First-principles data

Task: estimate the PBEsol result for K2NbRuO6 (No. 225).
Answer: density of states within about 0.4 eV of the Fermi level 0.483 states/eV per atom

Task: estimate the MACE-MPA-0 (machine-learned potential) result for FeAl6Si2 (No. 189).
Answer: energy of formation -0.09 eV/atom

Q: What does r²SCAN give for neutral antisite As on the Bi sublattice (AsBi) in Bi2AsSe (No. 166) (calculated in a cell of 28 atoms)?
A: The mean outward shift of the defect site's first shell of neighbours is -0.056 Å and the largest shift of a host atom is 0.292 Å.

Q: What does HSE06 give for CaNi4Sn2 (101) (No. 140) (film thickness 8.1 Å) (remark: doubtful: it includes the strain energy of another functional's geometry)?
A: The surface energy is 1.36 J/m2.

Task: estimate the PBEsol result for the (11-20) surface of HgIn4As4Se (R3m) (6.5 Å film).
Answer: surface energy 0.50 J/m2

Q: What does BEEF-vdW give for neutral antisite Cu on the Ni sublattice (CuNi) (site 6 of 7) in CoNi14Cu (No. 38) (48-atom supercell, referenced to the pure elements) (remark: doubtful: it includes the strain energy of another functional's geometry)?
A: The defect formation energy is 0.24 eV.

Q: What does r²SCAN give for Y3Sc7 (110) (No. 12) (film thickness 9.0 Å)?
A: The surface energy is 1.22 J/m2.

Q: What does MACE-MPA-0 (machine-learned potential) give for Ga substituting for Si in Ti2CSi (P63/mmc) (1 in 8)?
A: The substitution energy is 0.10 eV.

Task: estimate the r²SCAN result for magnesium orthovanadate (Mg3V2O8) (No. 166).
Answer: onset of strong absorption (10 per μm) 3.833 eV, reflectance at 589 nm 14.26 %, refractive index at 589 nm 2.213, extinction coefficient at 589 nm 0.000, refractive index at 193 nm 1.928 and extinction coefficient at 193 nm 0.784

Q: What does HSE06 give for a Si-on-C substitution (SiC) (next to 1 Nb and 5 Ti) in Ti3Nb2C4 (No. 12) (1 out of 12)?
A: The density of states within about 0.4 eV of the Fermi level is 0.289 states/eV per atom.

Q: What does r²SCAN+SOC give for a neutral Al vacancy (site 2 of 2) in Ba2Al3 (P-1) (30-atom cell)?
A: The density of states within about 0.4 eV of the Fermi level is 0.564 states/eV per atom.

Task: estimate the LDA result for ZnCd3Se8 (No. 148).
Answer: hole mass (harmonic mean over directions) 0.345 m_e and energy of mixing from CdSe2 and ZnSe2 in the Pa-3 structure 0.249 meV/atom

Q: What does rVV10 give for a Nb-on-Ti substitution (NbTi) (next to 3 Se and 3 Te) in Ti2Pd3Te8Se2 (No. 156) (1 out of 6)?
A: The substitution energy is 1.20 eV.

Task: estimate the OFR2 result for neutral antisite Mg on the In sublattice (MgIn) in Mg3In (No. 194) (calculated in a cell of 24 atoms).
Answer: density of states within about 0.4 eV of the Fermi level 0.419 states/eV per atom

Task: estimate the HSE06 result for columbite-type stannic oxide.
Answer: lattice constant a 4.723 Å, lattice constant b 5.736 Å and lattice constant c 5.226 Å
As measured, it has a = 4.714, b = 5.727, c = 5.214 Å (powder, X-ray diffraction, on the paper's own axes).

Q: What does r²SCAN give for Ag3Zn3Ga2 (No. 12)?
A: The lattice constant a is 17.36 Å, the lattice constant b is 3.459 Å, the lattice constant c is 4.328 Å, the density is 8.432 g/cm³, the mean distance to the nearest neighbour is 2.628 Å and the β of the conventional cell is 92.82 °.

Q: What does LDA give for the (110) surface of SrPbSe2 (P4/mmm) (18.4 Å film)?
A: The calculated smallest direct gap is 1.134 eV.

Task: estimate the r²SCAN result for the (010) surface of In2PSb (Cm) (4.4 Å film).
Answer: ionization energy 5.26 eV

Q: What does PBEsol give for the (100) surface of Ti5In2Sn (I4/mmm) (6.2 Å film)?
A: The calculated band gap is 0.00 eV.

Q: What does PBEsol give for linzhiite (iron disilicide)?
A: The volume is 12.3 Å³/atom.
Experiment gives it a volume of 12.47 Å³/atom (diffraction).

Task: estimate the r²SCAN result for ZrTiSi2 (100) (No. 31) (film thickness 5.6 Å) (remark: doubtful: it includes the strain energy of another functional's geometry).
Answer: surface energy 1.89 J/m2

Task: estimate the HSE06 result for the (11-20) surface of Mg4PtSi2 (R-3m) (11.0 Å film).
Answer: calculated band gap 0.00 eV

Q: What does r²SCAN+rVV10 give for a neutral Se vacancy (VSe) in K5CoSeO2 (No. 123) (calculated in a cell of 36 atoms)?
A: The net spin moment of the cell is 8 μB and the largest spin moment on one atom is 1.758 μB.

Q: What does HSE06 give for a Pd-on-Cu substitution (PdCu) (site 2 of 2) in Cu2ZnGeTe4 (No. 82) (1 out of 8)?
A: The calculated widest gap near the Fermi level is 0.274 eV and the calculated gap between filled and empty levels is 0.000 eV.

Q: What does PBEsol give for Au2Cu8Ge (No. 12)?
A: The bulk modulus is 148 GPa.

Q: What does EAM (force field) give for FeCoPdNi (110) (No. 99) (film thickness 5.4 Å)?
A: The surface energy is 1.77 J/m2.

Q: What does PBE0@PBE give for Ca2ZrSnS6 (010) (No. 14) (film thickness 14.0 Å)?
A: The calculated smallest direct gap is 2.542 eV.

Task: estimate the HSE06 result for a neutral Br vacancy (5-fold site) in RbCu2Br3 (Cmcm) (24-atom cell).
Answer: calculated gap between filled and empty levels 0.925 eV, net spin moment of the cell 1 μB and largest spin moment on one atom 0.123 μB

Q: What does LAK give for Pb7GaSn (No. 149)?
A: The volume is 33.1 Å³/atom.

Q: What does r²SCAN give for FeCo3 (No. 164) (remark: doubtful)?
A: The energy of formation is 0.04 eV/atom.

Q: What does HSE06 give for a neutral Zn vacancy (VZn) (site 1 of 5) in TiAg3Zn12 (No. 123) (32-atom supercell, referenced to the pure elements) (remark: doubtful: it includes the strain energy of another functional's geometry)?
A: The defect formation energy is 1.50 eV.

Q: What does HSE06 give for a neutral Cr vacancy (VCr) in chromium disilicide (CrSi2) (No. 70) (supercell of 36 atoms, under silicon-rich conditions) (remark: doubtful: it includes the strain energy of another functional's geometry)?
A: The defect formation energy is 2.45 eV.